Task: estimate the DFT-PBE result for Pt3Tl2Pb (P6/mmm).
Answer: total magnetic moment per atom 0.00 μB/atom

Q: What does an optimally tuned hybrid (PBE-based, with a spin-orbit correction) give for HgZn3Ge2S8 (C2)?
A: The calculated band gap indirectness (E_dir − Eg) from the optimally tuned hybrid is 0.00 eV.

Task: estimate the DFT-r2SCAN result for Nb4CoGe (P4/mcc).
Answer: mean atomic volume 16.3 A^3/atom

Task: estimate the r2SCAN+rVV10 result for LaSbTe (P4/nmm).
Answer: mean atomic volume 31.2 A^3/atom

Task: estimate the DFT-r2SCAN result for NaMoO2(PO4) (P21/c).
Answer: mean atomic volume 12.8 A^3/atom
Measurements on it find a volume of 12.76 Å³/atom (diffraction).

Task: estimate the DFT-r2SCAN result for As2P2S4 (C2/c).
Answer: mean atomic volume 26.4 A^3/atom

Q: What does DFT-r2SCAN give for LiAuZn2 (Fm-3m)?
A: The mean atomic volume is 14.5 A^3/atom.

Task: estimate the DFT-r2SCAN result for TlGe3TeI5 (P3m1).
Answer: formation enthalpy -0.27 eV/atom

Task: estimate the DFT-r2SCAN result for YScS2 (R-3m).
Answer: electrical resistivity at 300 K 31.1 μΩ-cm

Q: What does DFT-r2SCAN give for AlSiS4 (C2/m)?
A: The calculated smallest valence-to-conduction band separation at the same k-point is 2.04 eV.

Q: What does r2SCAN+D4 give for Li3Rh (P-3m1)?
A: The theoretical density is 3.71 g/cm3, the energy above the lowest-energy combination of other phases is 39 meV atom⁻¹ and the N(EF) is 0.29 per eV per atom.

Q: What does r2SCAN+D4 give for TaCO4 (Cmmm)?
A: The total (electronic + ionic) dielectric constant is 19.3.

Q: What does r2SCAN+rVV10 give for SnSbSe2Cl (R3m)?
A: The mean atomic volume is 27.8 A^3/atom.

Q: What does DFT-r2SCAN give for Li2MgBi (Fm-3m)?
A: The lowest plasma energy ħω_p over all polarisations is 5.97 eV, the integrated solar absorptance A_sol of an optically flat surface is 44 %, the plasmonic quality factor −ε1/ε2 at 300 nm is 1.06, the reflectance at 300 nm is 66 %, the light transmittance τv of a layer of thickness 10 nm under daylight illumination is 24 % and the 300 nm reflectivity contrast between light polarizations is 0 points.

Q: What does DFT-r2SCAN give for KBiO3 (potassium bismuthate) (Cmcm)?
A: The theoretical density is 6.48 g/cm3, the energy above the lowest-energy combination of other phases is 32 meV atom⁻¹ and the crystal binding energy relative to isolated atoms is 3.59 eV/atom.

Task: estimate the DFT-r2SCAN result for BaTl2In2 (I4/mmm).
Answer: highest Γ-point phonon frequency without LO–TO splitting 156 cm-1, minimum optical vibrational frequency 26 cm-1 and vibrational frequency of barium moving in phase with its own copies 53 cm-1

Q: What does DFT-r2SCAN give for NaCa2N (P63/mmc)?
A: The formation enthalpy is -0.66 eV/atom.

Q: What does DFT-r2SCAN give for LiRuP (P4/nmm)?
A: The formation enthalpy is -0.78 eV/atom.

Task: estimate the DFT-r2SCAN result for NaSnP (R3m).
Answer: formation enthalpy -0.38 eV/atom

Task: estimate the DFT-r2SCAN result for LiGaGe-type lithium zinc antimonide.
Answer: largest principal effective mass of holes 0.73 mₑ, energy separation between the highest and second-highest valence bands at the VBM k-point 0.12 eV, minimum energy separation to the next conduction band for states near the CBM 0.16 eV, smallest separation ΔE_min to the next band for near-edge hole states 0.02 eV and mean effective mass m* of the heavier charge carrier 0.29 mₑ

Q: What does DFT-r2SCAN give for RaBaTi2O6 (R3m)?
A: The mean atomic volume is 13.5 A^3/atom.

Q: What does DFT-r2SCAN give for CsRb2AlF6 (F-43m)?
A: The highest Γ-point phonon frequency without LO–TO splitting is 570 cm-1, the position of the strongest IR band is 570 cm-1, the relative contribution of the strongest band to the total infrared intensity is 69 %, the band strength A of the most intense infrared absorption is 1521 km/mol per formula unit and the summed intensity of all IR-active modes per unit volume is 12.27 km/mol per Å³.

Task: estimate the optB86b-vdW result for TaO2I (Cmcm).
Answer: formation enthalpy -2.25 eV/atom

Task: estimate the DFT-r2SCAN result for Ba2NiPdH6 (Fm-3m).
Answer: total magnetic moment per atom 0.00 μB/atom